Benchmark for C5H5N5O (P21/c)

Volume: calculated: r2SCAN+rVV10 9.12 Å³/atom | expt.: 8.75 Å³/atom (120 K, diffraction); 9.55 Å³/atom (293 K, diffraction)